Computed values

| Formula | Space group | expt. | Theory | Result |
|---|---|---|---|---|
| cubic SiSr2 | Fm-3m | SiSr2 (Pnma): volume 33.35 Å³/atom (diffraction) | r2SCAN meta-GGA | volume per atom 37 Å³ per atom |
| tetragonal Co2FeLa4NiSi4 | P-42m | - | r2SCAN meta-GGA | largest site-resolved magnetic moment 1.55 μB; magnetisation μ0M 0.05 T; abs(P(EF)) 54 % |
| gamma-AgI | - | - | r2SCAN+rVV10 | relative energy of the rock-salt structure -10 meV/atom |
| monoclinic IrNi3Sb8 | P2/m | - | r2SCAN meta-GGA | E_form -0.2 eV per atom |